DFT results

Q: What does PBEsol give for Ca2(C2)(CN2) in C2/m?
A: The density is 2.28 g cm⁻³ and the energy above the convex hull of competing phases is 119 meV atom⁻¹.

Q: What does r2SCAN give for Ga9Ge2BiAs6(100) surface in No. 5 (remark: on the GaAs side of (100), O next to Ga, H to As)?
A: The DFT-r2SCAN reaction barrier for H2O dissociation starting from the free molecule and clean surface is 0.07 eV, the r2SCAN H2O* dissociation barrier is 0.89 eV, the r2SCAN TS energy for H2O dissociation relative to the gas-phase molecule and clean surface is 0.07 eV and the r2SCAN dissociative adsorption energy of H2O (adjacent fragments) is -0.48 eV.

Task: estimate the r2SCAN result for InTa6Si6N15 in No. 189.
Answer: average volume per atom 12.1 A^3/atom

Q: What does r2SCAN give for NiGa in P6/mmm?
A: The E_f is -0.40 eV/atom.
When NiGa (Pm-3m) is measured, the formation enthalpy is -89.7 kJ/mol (give or take 0.02, by high-temperature direct synthesis calorimetry).

Q: What does r2SCANh give for ZnUHf22O24N16 in No. 6?
A: The density is 9.00 g cm⁻³.

Q: What does r2SCAN give for Sr2PbBi2Si3O12 in No. 2 (remark: without LO-TO splitting)?
A: The top zone-centre optical mode is 994 cm^-1.

Q: What does r2SCAN give for Ti3Al5 in C2/m?
A: The density is 3.65 g cm⁻³, the energy above the convex hull of competing phases is 32 meV atom⁻¹, the atomisation energy per atom is 4.43 eV/atom and the density of states at the Fermi level is 0.54 per eV per atom.

Task: estimate the r2SCAN result for Cu3Si(112) surface in No. 139 (slab: large).
Answer: r²SCAN adsorption energy of H2O -0.25 eV, r²SCAN adsorption energy of NH3 -0.50 eV and r²SCAN relative adsorption energy ΔΔE_ads(H2O − NH3) 0.25 eV

Task: estimate the r2SCAN result for MnCo7As24 in No. 148.
Answer: K_0 115 GPa

Q: What does r2SCAN give for Ba4Ir3Si20(110) surface in No. 223?
A: The surface energy is 0.91 J m⁻².

Q: What does r2SCAN give for ZrPtGe(100) surface in No. 62?
A: The WF is 3.01 eV.

Task: estimate the r2SCAN result for Ni2Rh2Ga3Sn2(001) surface in No. 129 (spin-paired calculation).
Answer: WF 4.89 eV